First-principles data

DFT (PBEsol) predicts that Ge2ZrTiO6 (P4/mmm) has a mean atomic volume of 13 Å3/atom.

DFT (PBEsol) predicts that ScLuLa2O6 (Pm) has a theoretical minimum direct band gap of 3.545 eV.

WC predicts that K5Cl3Br2 (R-3m) (applied [0001]–[11-20] shear of +2.4%) has a mh* (harmonic average over directions) of 2.148 m_e.

DFT (PBE) predicts that ZnCu2O4 (I4_1/amd) (+2% (110) biaxial strain, out-of-plane dimension fixed) has a theoretical minimum direct band gap of 0.487 eV.

DFT (PBE) predicts that Al5P2As3 (R3m) (-1% biaxial strain in the (0001) plane) has an εs of 11.

MACE-MPA-0 (machine-learned potential) predicts that cubic CsGeBr3 has a polycrystalline longitudinal sound velocity of 3.143 km s⁻¹, a polycrystalline transverse sound velocity of 1.810 km s⁻¹ and a Debye temperature derived from elastic moduli of 181.7 K.

DFT (PBE) gives MnHI (P63/mmc) a largest atomic spin magnetic moment of 4.289 μB.

PET-OMat-S (machine-learned potential) predicts that YSn3 (Fm-3m) (at 1 GPa) has a mean atomic volume of 27 Å3/atom.

rSCAN predicts that Nb3Ta3C4 (P3m1) (remark: doubtful: the average over energy may be far from the value at the Fermi level itself, and can even change the other way) has an electronic density of states near the Fermi level (within about 0.2 eV) of 0.588 states/eV per atom.

PBE+U gives CoLi2C2O6 (Fdd2) a mean atomic volume of 11 Å3/atom.

SCAN predicts that RuSi2 (Fm-3m) has an electronic density of states near the Fermi level (within about 0.2 eV) of 0.725 states/eV per atom and an avg. Fermi velocity vF of 5.850 10⁵ m/s.

DFT-LDA predicts that Si2CO6 (C2) (-1.2% axial strain in the [010] direction) (remark: doubtful) has a mh* (harmonic average over directions) of 2.857 m_e.

DFT-LDA predicts that Lu2MgO4 (I4/mmm) (at p = 6 GPa) has a minimum optical phonon frequency ω_min at the Γ point (imaginary modes negative) of -138.3 cm⁻¹.

MACE-MPA-0 (machine-learned potential) gives 3C-SiC (+1% axial strain in the [001] direction) (remark: without LO-TO splitting) a highest phonon wavenumber at q = 0 (without LO–TO splitting) of 742 cm⁻¹. When unstrained SiC (3C (zinc blende), F-43m) is measured, the highest zone-centre phonon is 797.5 cm⁻¹ (292 K, FTIR reflectance).

PET-OMat-S (machine-learned potential) gives Co3MnLi4O8 (C2/m) an energy difference ΔE with respect to the P2/m phase of 2.08 meV/atom.

rVV10 predicts that alpha-quartz SiO2 (P3_221) has a mean atomic volume of 13 Å3/atom. Experimentally, it has a volume of 12.57 Å³/atom (diffraction).

DFT (PBEsol) predicts that SnTiBa2O6 (P4/mmm) (-2% (110) biaxial strain) has a mean atomic volume of 13 Å3/atom.

DFT (PBE) gives 2H-CuGaO2 (P63/mmc) a mean atomic volume of 11 Å3/atom. As measured, CuGaO2 (R-3m) has a volume of 11.32 Å³/atom (diffraction).

DFT (PBEsol) gives Ti3ZrO8 (C222) (-3% axial strain in the [001] direction) a mean atomic volume of 12 Å3/atom.

DFT-LDA gives CuAu-ordered InCuS2 (at p = 2 GPa) a mean atomic volume of 20 Å3/atom. In experiments on InCuS2 (I-42d) at ambient pressure, the volume is 21.20 Å³/atom (diffraction).

HSE06@PBE predicts that YGaLuN3 (Imm2) (at p = 3 GPa) has a theoretical minimum direct band gap of 2.646 eV.

DFT-LDA predicts that SbGaNAs (R3m) has a mean atomic volume of 19 Å3/atom.

PET-OMat-S (machine-learned potential) gives Al2LaNdSi2 (Imm2) a minimum optical phonon frequency ω_min at the Γ point (imaginary modes negative) of 99.97 cm⁻¹.

r2SCAN meta-GGA predicts that WSb2 (C2/m) (on the lattice of NbSb2) has an average nearest-neighbor distance ⟨dNN⟩ of 2.834 angstrom and an average distance from the W site to its 9 nearest neighbors of 2.934 angstrom.